First-principles data

crystal; symmetry; system; functional; remark; result; observed
Br2Cr2OSe; Pmmn; at 1 gigapascals; HISS; -; net moment 1.00 μB/atom; -
AsIrNd; I41md; -; DFT (PBEsol); -; "density 11.11 g/cm³; mean distance to the nearest neighbour 2.650 Å; lattice constant a 4.042 Å; lattice constant c 15.05 Å; mean distance from the As site to its 3 nearest neighbours 2.425 Å"; -
ordered GeSe0.25Te0.75; Cm; -; rSCAN; doubtful: it includes the strain energy of another functional's geometry; energy of formation -0.06 eV/atom; -
BaCrO4; I41/a; uniaxial strain ∥ [100]: -1.5%, transverse dimensions constant; LAK; -; calculated band gap 2.81 eV; unstrained BaCrO4 (Pnma): band gap = 2.63 eV
AlBGaSb3; Cm; -; HSE06 hybrid DFT; -; energy of formation 0.03 eV/atom; -
Au2Nb2Ta; I4/mmm; -; HSE06 hybrid DFT; -; volume 17.5 Å³/atom; -
AuNb; Pnma; -; DFT (PBEsol); -; elastic Debye temperature 272.3 K; -
AsTe; Fm-3m; -1% uniaxial strain along [001]; HISS+SOC; -; volume 24.9 Å³/atom; -
P2Zn; Pna21; at 10 gigapascals; r2SCAN meta-GGA; -; calculated smallest direct gap 2.025 eV; P2Zn (P43212) at ambient pressure: smallest direct gap = 2.46 eV (at an unstated temperature)
Pt2Cu3Au3; P2/m; P2/m order with 67% unlike pairs; r2SCAN meta-GGA; -; "lattice constant a 4.693 Å; lattice constant b 2.788 Å; lattice constant c 9.279 Å; density 16.46 g/cm³; mean distance to the nearest neighbour 2.682 Å; β of the conventional cell 103.2 °"; -
ordered Ta0.25Nb0.75AsSe; C2; at 2.5 gigapascals; r2SCAN meta-GGA; -; density of states within about 0.4 eV of the Fermi level 0.542 states/eV per atom; -
NiAgCuAl5; P3m1; -; OFR2; -; energy of formation -0.17 eV/atom; -
SrFeRhAs2; F222; F222 order; DFT (PBEsol); doubtful: it relaxed to a cell whose proportions differ from the given one's by over 8%; energy of formation -0.72 eV/atom; -
Ba2SrRuO6; Fm-3m; -; DFT (PBEsol); -; volume 15.3 Å³/atom; -
ZrPd2In5; I4/mmm; -; PET-OMat-S (machine-learned potential); -; lowest optical phonon at the zone centre (negative if imaginary) 61.29 cm⁻¹; -
GaSe2Ta2; R-3m; +1.5% isotropic strain within the (0001) plane; r2SCAN meta-GGA; -; density of states within about 0.2 eV of the Fermi level 0.436 states/eV per atom; -